DFT results

DFT-HSE06 gives Ba3MoN3 (space group R-3) a calculated energy gap of 0.00 eV.
GW (G0W0@r²SCAN) gives scheelite-type barium tungstate (start: r²SCAN) a calculated energy gap of 7.36 eV.
DFT-r2SCAN gives behierite (tantalum borate) a calculated energy gap of 4.04 eV.
r²SCAN+rVV10 predicts that rutile germania (space group #136) has a calculated energy gap of 2.57 eV. Experimentally, it has a band gap of 4.68 eV (rutile, 10 K, optical absorption).